Computed values

digallium pentatelluride (I4/m), (101)-oriented surface, 15.4-Å-thick slab; hybrid DFT (HSE06); calculated lowest direct bandgap 1.710 eV [measured: Ga2Te5 (I4/m): smallest direct gap 1.36 eV (film, optical absorption corrected for scattering)]
RbNaZnS2 (C2/c), (001)-oriented surface, 10.6-Å-thick slab; HISS+SOC; calculated lowest direct bandgap 3.585 eV
K4BeP2 (R-3m), (11-20)-oriented surface, 5.5-Å-thick slab; WC; calculated lowest direct bandgap 0.338 eV
ordered ZnS0.8Te0.2 (I-4), (100)-oriented surface, 17.4-Å-thick slab; hybrid DFT (HSE06); calculated lowest direct bandgap 2.625 eV
K2CdSnS4 (C2), (100)-oriented surface, 10.6-Å-thick slab; hybrid DFT (HSE06); calculated lowest direct bandgap 2.932 eV
Bi5SbSe3Te6 (Cm), 2D slab, thickness 1 layer; r²SCAN+D3(BJ); calculated lowest direct bandgap 1.308 eV
Ba3SiI2 (Fddd), (010)-oriented surface, 6.9-Å-thick slab; HISS; calculated lowest direct bandgap 0.980 eV
ordered CdS0.2Se0.8 (I-4m2), (100)-oriented surface, 4.3-Å-thick slab; hybrid DFT (HSE06); calculated lowest direct bandgap 2.758 eV
ReSTe (P-1), sheet, 1 layer; HSEsol; calculated lowest direct bandgap 1.665 eV
PbClI (P3m1), 2D slab, 4 ML; HSE12; calculated lowest direct bandgap 3.588 eV
Cs2Tl3Cl5 (C2/m), (100) surface, 13.3 Å film; DFT (r2SCAN); calculated lowest direct bandgap 3.444 eV
CaMg2S3 (P-3m1), (11-20) surface, 9.4 Å film; DFT (LDA); calculated lowest direct bandgap 1.741 eV
chromium disulfide (R3m); HISS; calculated lowest direct bandgap 1.133 eV; directional harmonic mean hole mass ⟨1/mh*⟩⁻¹ 1.388 mₑ
β-strontium cyanamide (R-3m), (10-10)-oriented surface, 4.6-Å-thick slab; hybrid DFT (HSE06); calculated lowest direct bandgap 3.062 eV
cesium hexachloroplumbate(IV) (P-3m1); DFT-PBEsol; calculated lowest direct bandgap 1.347 eV
BaMg2FeH8 (P-3m1), (10-10)-oriented surface, 11.7-Å-thick slab; DFT-PBEsol; calculated lowest direct bandgap 1.516 eV
Pb2SnS3 (Imm2), (100)-oriented surface, 8.3-Å-thick slab; sX-LDA; calculated lowest direct bandgap 1.391 eV
ordered SnS1.6Se0.4 (C2/m); HSE12+SOC; calculated lowest direct bandgap 2.001 eV
PdTl2F6 (P-3m1), (10-10)-oriented surface, 10.2-Å-thick slab; DFT (r2SCAN); calculated lowest direct bandgap 2.130 eV
AsP3 (Cm), sheet, 3 layers; HSE06+D3(BJ); calculated lowest direct bandgap 1.214 eV
BaCaSn (Pnma), (001)-oriented surface, 19.1-Å-thick slab; HSE03; calculated lowest direct bandgap 0.608 eV
ordered Cd0.75Hg0.25Se (Pmn2_1), (110)-oriented surface, 11.3-Å-thick slab; hybrid DFT (HSE06); calculated lowest direct bandgap 1.870 eV
BaHfSe3 (Cmcm), (001)-oriented surface, 5.2-Å-thick slab; hybrid DFT (HSE06); calculated lowest direct bandgap 2.291 eV
AuTlBr4 (C2/m), 2D slab, thickness 1 layer; hybrid DFT (HSE06); calculated lowest direct bandgap 1.808 eV
ordered MgS0.5Se0.5 (Pmmn), (010)-oriented surface, 10.6-Å-thick slab; hybrid DFT (HSE06); calculated lowest direct bandgap 3.429 eV
BeZnTe2 (P3m1), (11-20)-oriented surface, 4.1-Å-thick slab; r²SCAN+rVV10; calculated lowest direct bandgap 3.225 eV
In2Ga3AsSb4 (Imm2), (010)-oriented surface, 8.8-Å-thick slab; hybrid DFT (HSE06); calculated lowest direct bandgap 0.872 eV
InAl2B2As5 (R3m); HISS; calculated lowest direct bandgap 0.387 eV; directional harmonic mean hole mass ⟨1/mh*⟩⁻¹ 0.251 mₑ
BaAgSF (P4/nmm), (100) surface, 4.2 Å film; DFT-PBEsol; calculated lowest direct bandgap 1.346 eV
ZrGe2O6 (P-31m), (10-11) surface, 12.4 Å film; DFT (LDA); calculated lowest direct bandgap 3.249 eV
Ba2H3I (P-3m1), (11-20) surface, 6.7 Å film; hybrid DFT (HSE06); calculated lowest direct bandgap 3.458 eV
Mg2TaN3, (100) film, about 10 Å thick ({11-20} on the underlying hexagonal axes), with Cd for the outermost Mg; hybrid DFT (HSE06); calculated lowest direct bandgap 3.121 eV